How well do first-principles methods describe NaFe4Mo5O20 (P-1)?

Volume
- lab: 14.16 Å³/atom (293 K, diffraction)
- calculated, r2SCAN+U: 14.35 Å³/atom